Calculated properties

compound; space group; system; functional; result; experiment
Sc4AlN5; I4/m, tetragonal; -; DFT-r2SCAN; energy of formation -2.0 eV per atom; -
LaCu4In; F-43m, cubic; (001) plane strained biaxially by -2%; DFT-r2SCAN; "energy relative to the unstrained cell 5.603 meV/atom; mean in-plane stress, positive in tension -2.701 GPa"; -
TaAlSeCl4; C2; -; DFT-r2SCAN; lowest optical phonon at the zone centre (negative if imaginary) -49.00 cm⁻¹; -
LaYO4; Cm, monoclinic; -; BLYP; volume 15 Å³ per atom; -
Sc3ZnO; Pm-3m; -; r²SCAN+rVV10; "density of states within about 0.2 eV of the Fermi level 0.417 states/eV per atom; Drude plasma energy (mean over directions) 3.048 eV; resistivity times mean free path, ρλ (mean over directions) 19.65 10⁻¹⁶ Ω m²"; -
Cs3KLi2P2; Pm; +3.38% shear strain between [001] and [010]; r²SCAN+D4; "energy relative to the unstrained cell 1.040 meV/atom; shear stress 0.296 GPa"; -
Si-III; -; at 4.5 GPa; DFT (LDA); volume 17 Å³ per atom; Si (Ia-3) at ambient pressure: volume = 18.26 Å³/atom (diffraction)
CaLaAuNi; Amm2; on the lattice of CaLaIrNi; DFT-HSE06; calculated band gap 0.0 eV; -